compound, symmetry, theory, atomic volume [A^3/atom], experiment
Mn2CoAs, I41/amd, r2SCAN, 14, -
rhombohedral Li3CaMnN3, "R-3, no. 148", r2SCAN, 11, -
rhombohedral strontium ferrate(IV) (SrFeO3), "R-3m, no. 166", r2SCAN, 12, -
monoclinic Ag2HgO2, "C2/c, no. 15", r²SCAN+rVV10, 17, Ag2HgO2 (P43212): volume 16.05 Å³/atom (diffraction)
cubic Tl2CoPdCl6, "Fm-3m, no. 225", r²SCAN+U, 24, -
hexagonal Y2(OH)3F3, "P-6, no. 174", r²SCAN+rVV10, 10, -
rhombohedral Mg2AlTaO6, "R3, no. 146", HSE06, 10, -
K2NiF5, P4/mmm, r²SCAN+U, 16, -
tetragonal ZnVO3, "I4mm, no. 107", r2SCAN, 14, -
orthorhombic RaHgSe2, "Pmc21, no. 26", r²SCAN+rVV10, 33, -
triclinic ordered In0.5Al0.5SiSe3, "P1, no. 1", r²SCAN+rVV10, 26, -
orthorhombic ThIrB, "P212121, no. 19", r2SCAN, 17, -